First-principles data

r2SCAN gives La2Rh3PtSi4 (P-4m2) a G-modulus of 55.0 GPa, a Young's modulus (Y) of 147 GPa, a Poisson's coefficient ν of 0.34, a mass per unit volume of 8.40 g/cc, a bulk modulus of elasticity of 153 GPa and a universal anisotropy index A^U of 0.68.

r2SCAN+U gives K2LiVF6 (Fm-3m) a Vzz at the K nucleus of 0.143 ×10²¹ V/m², a K quadrupolar asymmetry parameter ηQ of 0.00, a K quadrupolar coupling magnitude of 0.209 MHz, a highest ν_NQR(K) of 0.104 MHz, a Vzz at the Li nucleus of 0.00 ×10²¹ V/m² and a Vzz at the V nucleus of 8.51 ×10²¹ V/m².

r2SCAN predicts that 151Eu Mössbauer spectroscopy of Eu2RuH6 (Fm-3m) has a Eu isomer shift relative to EuF3 of -11.0 mm/s and a europium nuclear quadrupole coupling e²Qq of 0.00 mm/s.

r2SCAN predicts that RbPb2F7 (Cmmm) has a ΔEf of -2.4 eV atom⁻¹.

r2SCAN gives melilite-type Ca2MgSi2O7 an elastic stiffness C11 of 158 GPa, an elastic stiffness C12 of 88.8 GPa, an elastic stiffness C13 of 54.3 GPa, an elastic stiffness C33 of 164 GPa, an elastic stiffness C44 of 28.5 GPa and an elastic stiffness C66 of 63.5 GPa. When it is measured, the C11 is 175 GPa (295 K, piezoelectric resonance), the C13 is 66 GPa (295 K, piezoelectric resonance), the C33 is 151 GPa (295 K, piezoelectric resonance), the C44 is 30 GPa (295 K, piezoelectric resonance) and the C66 is 54 GPa (295 K, piezoelectric resonance).

r2SCAN predicts that Cm2S3 (Pnma) has an average Bader volume of Cm of 19.1 Å3 and an average Bader volume of S of 25.5 Å3.

r2SCAN gives Ag5BiS5 (C2/m) a G-modulus of 19.7 GPa, a Young's modulus (Y) of 52.2 GPa, a Poisson's coefficient ν of 0.32, a mass per unit volume of 6.59 g/cc, a bulk modulus of elasticity of 46.2 GPa and a universal anisotropy index A^U of 1.3.

r2SCAN predicts that Bi2OF4 (C2/c) has an average Bader volume of Bi of 17.0 Å3, an average Bader volume of O of 11.7 Å3 and an average Bader volume of F of 13.2 Å3.

r2SCAN gives IrZnGa2 (Cmcm) an Im ε_inter at ħω = 3 eV of 15 and an Im ε_inter at ħω = 5 eV of 15.

r2SCAN predicts that Y5Au4In (P4/mmm) has an Im ε_inter at ħω = 0.5 eV of 69, an Im ε_inter at ħω = 0.75 eV of 46, an Im ε_inter at ħω = 1 eV of 21, an Im ε_inter at ħω = 1.25 eV of 17, an Im ε_inter at ħω = 1.5 eV of 13 and an Im ε_inter at ħω = 2 eV of 11.

r2SCAN+U gives Zn2NiWO6 (P21/c) a mean combined spin moment of each Ni atom and the polarization it induces of 2 Bohr magnetons.

r2SCAN+rVV10 predicts that Sb4O5F2 (P2_1) has a Sb 5s orbital occupancy per atom of 1.6, a DOS-weighted average of E − E_VBM over occupied Sb 5s states of -6.18 eV, a Sb 5p orbital occupancy per atom of 1.5, a DOS-weighted average of E − E_VBM over occupied Sb 5p states of -3.81 eV, an O 2p orbital occupancy per atom of 5.0 and a DOS-weighted average of E − E_VBM over occupied O 2p states of -3.39 eV.

r2SCAN+U predicts that Rb2NaMn3F12 (P-1) has a Vzz at the Na nucleus of 0.77 ×10²¹ V/m², a Na quadrupolar asymmetry parameter ηQ of 0.86, a Na quadrupolar coupling magnitude of 1.93 MHz and a highest ν_NQR(Na) of 1.08 MHz.

r2SCAN gives Ni2VS4 (Imma) a bulk modulus K of 86 GPa.

r2SCAN predicts that ordered Mn2Ge0.5Si0.5C (P-6m2) has a color coordinate L* of 78, an a* of 4, a b* coordinate in CIELAB colour space of 4 and a chroma C* of 6.

r2SCAN gives MnPtAl (P63/mmc) a G-modulus of 54.6 GPa, a Young's modulus (Y) of 146 GPa, a Poisson's coefficient ν of 0.34, a mass per unit volume of 10.3 g/cc, a bulk modulus of elasticity of 151 GPa and a universal anisotropy index A^U of 1.1.